Simulation summary

* rhombohedral GaAlSb2(11-20) slab [R3m], d_slab = 8.7 Å: HSE06@PBE electron affinity (EA) 3.79 eV
* hexagonal InMnO3 [P63/mmc]: GGA-PBE (remark: not the ground state) density of electronic states g(E) within roughly 0.4 eV on either side of the Fermi level 0.168 states/eV per atom, spin polarisation near the Fermi level -3.14 %, max. atomic spin moment m_s 3.393 μ_B [lab value: InMnO3 (hexagonal manganite, P63cm): ordered moment 3.25 μB (for Mn, 1.5 K, neutron powder diffraction)]